Computed values

Calculations on CdZnS2 [P-4m2] with CHGNet 0.3.0 (machine-learned potential) yield an average volume per atom of 23.0 Å^3/atom.
Calculations on orthorhombic SiSn [Imm2, #44] with MACE-MPA-0+D3(BJ) (machine-learned potential) yield an average volume per atom of 26.5 Å^3/atom.
Calculations on orthorhombic Ca₂OF₂ [Cmmm, #65] (under 1.5 GPa pressure) with PET-OMat-S (machine-learned potential) yield an average volume per atom of 14.7 Å^3/atom.
With MACE-MPA-0 (machine-learned potential), we obtain for Ti3Al [P63/mmc] (-2.25% biaxial strain in the (0001) plane) an average volume per atom of 16.1 Å^3/atom. Experimentally, unstrained Ti3Al (P63/mmc) has a volume of 16.72 Å³/atom (300 K, diffraction).
With PET-OMat-S (machine-learned potential), we obtain for Ru2GeSi [P21] (+1.5% uniaxial strain along [010]) an average volume per atom of 14.0 Å^3/atom.
Calculations on monoclinic PtCuAl₂ [Cm, #8] with SevenNet-0 (machine-learned potential) yield an average volume per atom of 14.3 Å^3/atom.
With DFT-PBEsol, we obtain for rhombohedral Ga₅As₃Sb₂ [R3m, #160] (biaxially strained by +2.4% in the (112̄0) plane) an average volume per atom of 25.9 Å^3/atom.
Calculations on trigonal GeC₅ [P3m1, #156] (biaxially strained by +2.4% in the (0001) plane) with DFT (LDA) yield an average volume per atom of 7.7 Å^3/atom.
Calculations on scheelite-type AgTcO₄ with r2SCAN+SOC yield an average volume per atom of 13.5 Å^3/atom. Experiment gives AgTcO4 (I41/a) a volume of 13.84 Å³/atom (100 K, diffraction).
Calculations on SrCeO3 [P3m1] (-3% biaxial strain in the (0001) plane) with DFT-r2SCAN yield an average volume per atom of 14.9 Å^3/atom.
With PET-OMat-S (machine-learned potential), we obtain for trigonal ZnS [P3m1, #156] an average volume per atom of 20.2 Å^3/atom. In the lab, ZnS (8-layer polytype, P63mc) shows a volume of 19.71 Å³/atom (diffraction).
Calculations on tetragonal NbSi₄C₅ [I4̄m2, #119] (+0.5% [001] uniaxial strain) with DFT-PBE yield an average volume per atom of 11.3 Å^3/atom.
With DFT-PBE, we obtain for cubic GeSiO₄ [F4̄3m, #216] an average volume per atom of 19.2 Å^3/atom.
Calculations on tetragonal CdSnO₂ [P4mm, #99] (under 3 GPa pressure) with r2SCAN+rVV10 yield an average volume per atom of 15.5 Å^3/atom.
With DFT-r2SCAN, we obtain for cubic WO [Pm3̄m, #221] an average volume per atom of 11.6 Å^3/atom.
With DFT-PBE, we obtain for hexagonal Mg₁₄AlGa [P6̄m2, #187] an average volume per atom of 21.9 Å^3/atom.
Calculations on triclinic Se₅S [P1, #1] (+2% [001] uniaxial strain) with r2SCAN+D3(BJ) yield an average volume per atom of 27.0 Å^3/atom.
With PET-OMat-S (machine-learned potential), we obtain for MnCoPd2 [Pmmm] (+1.2% biaxial strain in the (100) plane) an average volume per atom of 14.3 Å^3/atom.
With PBE+D3(BJ), we obtain for Hf3ZrSe5Te3 [Pm] (-4.5% biaxial strain in the (001) plane) an average volume per atom of 24.2 Å^3/atom.
With DFT-r2SCAN, we obtain for orthorhombic K₂LiVS₄ [Fddd, #70] an average volume per atom of 25.9 Å^3/atom.
Calculations on orthorhombic WVO₄ [Cmmm, #65] (-1% [010] uniaxial strain) with DFT-PBE yield an average volume per atom of 10.8 Å^3/atom.
Calculations on rhombohedral NiBr₂ [R3̄m, #166] (biaxially strained by +0.8% in the (0001) plane) with PBE+D3(BJ) yield an average volume per atom of 23.4 Å^3/atom. When unstrained NiBr2 (R-3m) is measured, the volume is 24.21 Å³/atom (diffraction).
Calculations on rhombohedral InGaZnO₄ [R3m, #160] with PET-OMAD-S (machine-learned potential) yield an average volume per atom of 11.7 Å^3/atom.
With DFT-PBEsol, we obtain for orthorhombic Ti₄CN₃ [Pmmm, #47] (under 3 GPa pressure) an average volume per atom of 9.3 Å^3/atom.